DFT (PBEsol) predicts that RbHgInBr6 (P312) has a lowest zone-centre optic mode frequency (negative when imaginary) of 25.40 cm⁻¹, a direction-averaged optical dielectric constant of 3.531 and a mean long-wavelength refractive index of 1.879.

DFT (PBEsol) predicts that InS (Pnnm) (-4.5% biaxial strain in the (010) plane, other dimensions held) has a lowest zone-centre optic mode frequency (negative when imaginary) of 37.52 cm⁻¹, a direction-averaged optical dielectric constant of 12.31 and a mean long-wavelength refractive index of 3.508.

PET-OMAD-S (machine-learned potential) predicts that W2GaP (P4mm) (on the lattice of W2SiP) has a lowest zone-centre optic mode frequency (negative when imaginary) of 146.7 cm⁻¹.

DFT (PBEsol) predicts that Ta3Mo3Al2C4 (P3m1) has a lowest zone-centre optic mode frequency (negative when imaginary) of 52.45 cm⁻¹.

MACE-MPA-0 (machine-learned potential) predicts that KGaGeS4 (I-4) has a lowest zone-centre optic mode frequency (negative when imaginary) of 70.98 cm⁻¹.

HISS predicts that CuAuAgIn (I-4m2) (on the lattice of PdAuAgIn) has a lowest zone-centre optic mode frequency (negative when imaginary) of 88.47 cm⁻¹.

r2SCAN meta-GGA gives chalcopyrite AgSe2Tl a lowest zone-centre optic mode frequency (negative when imaginary) of 24.01 cm⁻¹, an average lattice thermal conductivity at 300 K of 1.167 W/(m K), a lattice thermal conductivity perpendicular to the c axis at 300 K of 1.178 W/(m K), a c-axis phonon thermal conductivity κph at T = 300 K of 1.144 W/(m K) and a direction-averaged lattice contribution to the thermal conductivity at 300 K with every element isotopically pure of 1.169 W/(m K).

rev-vdW-DF2 predicts that AuInNi2 (No. 123) (fixed Pd2AuIn cell) has a lowest zone-centre optic mode frequency (negative when imaginary) of 56.79 cm⁻¹.

DFT (PBEsol) gives Al4AsPSb2 (No. 160) a lowest zone-centre optic mode frequency (negative when imaginary) of 41.87 cm⁻¹.

SevenNet-0 (machine-learned potential) gives HfMoGe (Pnma) (-0.5% biaxial strain in the (010) plane) a lowest zone-centre optic mode frequency (negative when imaginary) of 60.33 cm⁻¹.

HSE12 predicts that AlNaSe4Si (No. 82) (fixed AgAlSiSe4 cell) has a lowest zone-centre optic mode frequency (negative when imaginary) of 59.78 cm⁻¹.

DFT (PBEsol) gives BaO8SSeSr (No. 156) (-1% isotropic strain within the (10-10) plane) a lowest zone-centre optic mode frequency (negative when imaginary) of -56.00 cm⁻¹, a direction-averaged optical dielectric constant of 2.610 and a mean long-wavelength refractive index of 1.616.

DFT-LDA gives GeInSbSe (P3m1) (remark: doubtful: it relaxed to a cell whose proportions differ from the given one's by over 8%) a lowest zone-centre optic mode frequency (negative when imaginary) of 40.93 cm⁻¹.

Stillinger-Weber (force field) predicts that CdHgSe8Zn6 (No. 156) has a lowest zone-centre optic mode frequency (negative when imaginary) of 23.27 cm⁻¹.

WC gives Mg6Bi2N (Fm-3m) a lowest zone-centre optic mode frequency (negative when imaginary) of 69.45 cm⁻¹.

DFT (PBEsol) gives HgCd2S2Se (R3m) (on the lattice of HgMg2S2Se) a lowest zone-centre optic mode frequency (negative when imaginary) of 16.43 cm⁻¹.

SOGGA gives Sc2TeSe3 (P1) (-4.5% biaxial strain in the (010) plane) a lowest zone-centre optic mode frequency (negative when imaginary) of 39.33 cm⁻¹.

r2SCAN meta-GGA gives SbTe5 (P2/m) a lowest zone-centre optic mode frequency (negative when imaginary) of -40.36 cm⁻¹.

PBEsol+D3(BJ) gives GaPSiTe (No. 156) (remark: doubtful: it relaxed to a cell whose proportions differ from the given one's by over 8%) a lowest zone-centre optic mode frequency (negative when imaginary) of 69.67 cm⁻¹.

DFT (PBEsol) predicts that Mg2STe (No. 156) (1 GPa) has a lowest zone-centre optic mode frequency (negative when imaginary) of 58.05 cm⁻¹, an average lattice thermal conductivity at 300 K of 7.709 W/(m K), a lattice thermal conductivity perpendicular to the c axis at 300 K of 8.282 W/(m K), a c-axis phonon thermal conductivity κph at T = 300 K of 6.563 W/(m K) and a direction-averaged lattice contribution to the thermal conductivity at 300 K with every element isotopically pure of 7.925 W/(m K).

rVV10 predicts that Ba2Ca2IBr7 (Cm) (on the lattice of Sr2Ca2IBr7) has a lowest zone-centre optic mode frequency (negative when imaginary) of 16.16 cm⁻¹.

DFT (PBEsol) gives SrAl2Ge2O8 (P-3) a lowest zone-centre optic mode frequency (negative when imaginary) of 84.06 cm⁻¹, a direction-averaged optical dielectric constant of 2.817, a mean long-wavelength refractive index of 1.678 and a birefringence (ne − no) of 0.001.

DFT (PBEsol) gives PtAg3 (Pm-3m) a lowest zone-centre optic mode frequency (negative when imaginary) of 117.6 cm⁻¹.

r2SCAN+rVV10 predicts that Pb3S4Sn (No. 38) (+1.6% (001) biaxial strain, out-of-plane dimension fixed) has a lowest zone-centre optic mode frequency (negative when imaginary) of -74.54 cm⁻¹.

DFT (PBEsol) predicts that Al5NiPd4 (No. 123) has a lowest zone-centre optic mode frequency (negative when imaginary) of 67.56 cm⁻¹, an ab-plane electron-phonon resistivity at 300 K of 7.773 micro-ohm cm, a c-axis resistivity due to electron-phonon scattering at 300 K of 9.675 micro-ohm cm, a λep of 0.413 and an electronic mean free path at T = 300 K of 13.65 nm.

r2SCAN meta-GGA gives Al2AsInP2 (No. 44) a lowest zone-centre optic mode frequency (negative when imaginary) of 86.64 cm⁻¹, an average lattice thermal conductivity at 300 K of 28.97 W/(m K) and a direction-averaged lattice contribution to the thermal conductivity at 300 K with every element isotopically pure of 29.02 W/(m K).

r2SCAN meta-GGA gives BrClO4Pb2Sb2 (No. 38) (+0.8% [001] uniaxial strain) a lowest zone-centre optic mode frequency (negative when imaginary) of 56.30 cm⁻¹, a direction-averaged optical dielectric constant of 5.330 and a mean long-wavelength refractive index of 2.309.

DFT (PBEsol) gives AsIRa2 (No. 166) (-3% [11-20] uniaxial strain) a lowest zone-centre optic mode frequency (negative when imaginary) of 49.90 cm⁻¹.

DFT (PBEsol) predicts that half-Heusler titanium cobalt antimonide has a lowest zone-centre optic mode frequency (negative when imaginary) of 238.6 cm⁻¹, an average lattice thermal conductivity at 300 K of 24.65 W/(m K) and a direction-averaged lattice contribution to the thermal conductivity at 300 K with every element isotopically pure of 25.23 W/(m K). When TiCoSb (F-43m) is measured, the thermal conductivity is 19 W/(m K) (polycrystal, 295 K).

PET-OMat-S (machine-learned potential) gives Mg4SSeTe2 (No. 160) a lowest zone-centre optic mode frequency (negative when imaginary) of 30.88 cm⁻¹.

DFT-LDA predicts that BiS2Ti (No. 187) (fixed TiBiSe2 cell) has a lowest zone-centre optic mode frequency (negative when imaginary) of 31.16 cm⁻¹.

DFT (PBEsol) gives AlB2 (aluminium diboride) (No. 191) (-0.5% [0001] uniaxial strain) a lowest zone-centre optic mode frequency (negative when imaginary) of 306.4 cm⁻¹.